Computed values

| compound | space group | system | experimental value | method | remark | result |
|---|---|---|---|---|---|---|
| O$_6$SrTeZr | P312, no. 149 | - | - | MACE-MPA-0 (machine-learned potential) | without LO-TO splitting | highest-frequency Γ mode without LO–TO splitting 654 cm^-1 |
| AuGeZr$_4$ | I422, no. 97 | - | - | PET-OMAD-S (machine-learned potential) | - | G$_H$ 38.61 GPa; Hill Young's modulus E$_H$ 103.8 GPa; c$_{11}$ 160.3 GPa; c$_{12}$ 90.69 GPa; c$_{13}$ 84.66 GPa; c$_{33}$ 154.9 GPa |
| C$_4$Sn$_2$TiZr | P3m1, no. 156 | - | - | RPA@r²SCAN | - | formation energy 0.27 eV atom⁻¹ |
| Al$_4$AuCa$_2$Pt$_5$ | Cmmm, no. 65 | - | - | HSE06 | - | V/N 17.9 Å^3/atom |
| InS | Pnnm, no. 58 | (001) plane strained biaxially by -0.8% | InS (Pnnm): a = 4.443, b = 10.642, c = 3.94 Å (diffraction, on the paper's own axes); unstrained InS (orthorhombic, Pnnm): density 5.2 g/cm³ (298 K) | r²SCAN | - | length of lattice vector a 4.679 Å; unit-cell edge length b 10.56 Å; cell length c 3.974 Å; ρ$_{calc}$ 4.966 g/cm3; average distance from each atom to its closest neighbor 2.515 Å; distance from sulfur to the closest atom in its first coordination shell 2.515 Å |
| Ti2AgB2 | Cmmm | - | - | PBEsol | - | Debye temperature (elastic) 596.4 K |
| GeSi6C | R3m | at 15 GPa | - | r²SCAN | without LO-TO splitting | highest-frequency Γ mode without LO–TO splitting 816 cm^-1 |
| F$_2$HLi$_3$ | Immm, no. 71 | - | - | r²SCAN | - | formation energy -2.25 eV atom⁻¹ |